Simulation summary

[PET-OMAD-S (machine-learned potential)] Cu₃PSe₄ (copper selenophosphate) (space group I4̄2m): bulk modulus = 74 GPa
[PET-OMat-S (machine-learned potential)] NiFe₂B₃ (space group R32) (remark: doubtful: the cell is unstable against strain in DFT): bulk modulus = 250 GPa
[vdW-DF3-opt1] COSe (space group R3m), lattice parameters set to COS values: bulk modulus = 16 GPa
[LDA] PbH₃Br (space group Cmc2₁): bulk modulus = 18 GPa
[r2SCAN] epsilon-iron monosilicide (space group P2₁3): bulk modulus = 244 GPa [experiment: bulk modulus 168.9 GPa (ultrasonic interferometry with synchrotron X-rays)]
[PET-OMat-S (machine-learned potential)] Fe₂YCaO₅ (space group P4/mmm): bulk modulus = 122 GPa
[HISS] MgAt2 (space group I-42d): bulk modulus = 5 GPa
[HSE12s] InFeRuNb (space group F4̄3m): bulk modulus = 215 GPa
[MACE-MPA-0 (machine-learned potential)] Mo₂W₃Nb₃ (space group Cmm2): bulk modulus = 277 GPa
[PET-OMat-S (machine-learned potential)] HgPb₃Te₄ (space group P1), 46% unlike-species pairs, P1 ordering: bulk modulus = 22 GPa
[BEEF-vdW] PbMgSe₂ (space group P4/mmm): bulk modulus = 48 GPa
[r2SCAN] Al₄AsSb₃ (space group I4̄2m): bulk modulus = 60 GPa
[PET-OMat-S (machine-learned potential)] Au4Si3Sb (space group I4/mmm): bulk modulus = 86 GPa
[PET-MAD-S 1.6 (machine-learned potential)] GaSb (space group Cmcm): bulk modulus = 37 GPa [experiment: GaSb (F-43m): bulk modulus 56 GPa (polycrystal, 298 K)]
[BLYP] L12 Pd₃Ti (space group Pm3̄m): bulk modulus = 154 GPa
[PET-OMat-S (machine-learned potential)] Zn₃HgSeTe₃ (space group Amm2): bulk modulus = 41 GPa